compound	space group	method	volume per atom [Å³/atom]	experiment
IrSeBr	F-43m	r2SCAN+D4	24.4	-
Ta<sub>3</sub>Sr<sub>2</sub>O<sub>9</sub>	P4/mbm	r2SCAN meta-GGA	13.5	-
ordered Cs<sub>0.5</sub>K<sub>0.5</sub>AuCl<sub>3</sub>	I-4m2	HSEsol	29.2	-
Na3SnNb2N5	R3m	r2SCAN meta-GGA	13.2	-
PdMn<sub>2</sub>O<sub>4</sub>	Imma	r2SCAN meta-GGA	11.3	-
Pb<sub>3</sub>La<sub>5</sub>N	I4/mcm	DFT (PBE)	32.1	-
α-cesium antimony chloride	P321	DFT (PBE)	36.2	volume = 33.68 Å³/atom (diffraction)
BaHfB<sub>2</sub>O<sub>6</sub>	R-3	r2SCANh	13.0	BaHfB2O6 (R3c): volume = 13.00 Å³/atom (295 K, diffraction)
LiCsTe	Cmce	r2SCAN meta-GGA	39.2	-
ZrNiF<sub>6</sub>	Fm-3m	r2SCAN+U	16.1	-
Cs2KAl3F12	R-3m	r2SCAN meta-GGA	15.0	-
WPb<sub>4</sub>BaO<sub>8</sub>	F-43m	r2SCAN meta-GGA	20.6	-